{"formula": "In2SeS", "sg": "Cm, monoclinic", "xc": "r2SCAN+D3(BJ)", "lattice parameter a [Å]": 11.61, "cell parameter along the b axis [Å]": 4.024, "volumetric mass density [g/cm³]": 5.567, "avg. NN distance rNN [Å]": 2.591, "angle between the a and c axes of the conventional cell [°]": 110.4, "shortest Se–X distance (X in the first shell) [Å]": 2.666}
{"formula": "GaS (gallium(II) sulfide)", "sg": "Pnnm, orthorhombic", "xc": "DFT (PBEsol)", "remark": "doubtful", "lattice parameter a [Å]": 4.557}
{"formula": "LaTlSTe", "sg": "R3m", "xc": "hybrid DFT (HSE06)", "lattice parameter a [Å]": 4.461, "lattice constant c [Å]": 23.65, "volumetric mass density [g/cm³]": 6.146, "avg. NN distance rNN [Å]": 3.084, "average distance from Te to its 6 nearest neighbors [Å]": 3.298}
{"formula": "SrPdPt2O6", "sg": "Cmmm", "case": "+3% biaxial strain in the (100) plane", "xc": "DFT (r2SCAN)", "lattice parameter a [Å]": 7.180, "cell parameter along the b axis [Å]": 10.72, "lattice constant c [Å]": 3.316, "volumetric mass density [g/cm³]": 8.850, "avg. NN distance rNN [Å]": 2.069, "shortest Pd–X distance (X in the first shell) [Å]": 2.048}
{"formula": "MgHg2Zn5S8", "sg": "P3m1, trigonal", "xc": "DFT (r2SCAN)", "lattice parameter a [Å]": 3.910, "lattice constant c [Å]": 25.90, "volumetric mass density [g/cm³]": 4.885, "avg. NN distance rNN [Å]": 2.364}
{"formula": "rock-salt barium oxide", "xc": "DFT (r2SCAN)", "lattice parameter a [Å]": 5.542, "volumetric mass density [g/cm³]": 5.982, "avg. NN distance rNN [Å]": 2.771, "average distance from Ba to its 6 nearest neighbors [Å]": 2.771, "measured": "a = 5.52 Å (powder, X-ray diffraction), density = 5.992 g/cm³ (cubic, single crystal, 298 K)"}
{"formula": "LiCuInAlTe4", "sg": "I-4, tetragonal", "xc": "DFT (r2SCAN)", "lattice parameter a [Å]": 6.197, "lattice constant c [Å]": 12.51, "volumetric mass density [g/cm³]": 4.995, "avg. NN distance rNN [Å]": 2.651, "shortest Cu–X distance (X in the first shell) [Å]": 2.607, "maximum first-shell bond length around copper [Å]": 2.607}
{"formula": "NbVAl", "sg": "Imma", "xc": "DFT (r2SCAN)", "lattice parameter a [Å]": 4.913, "cell parameter along the b axis [Å]": 5.154, "lattice constant c [Å]": 7.375, "volumetric mass density [g/cm³]": 6.076, "avg. NN distance rNN [Å]": 2.650, "average distance from Nb to its 16 nearest neighbors [Å]": 3.020}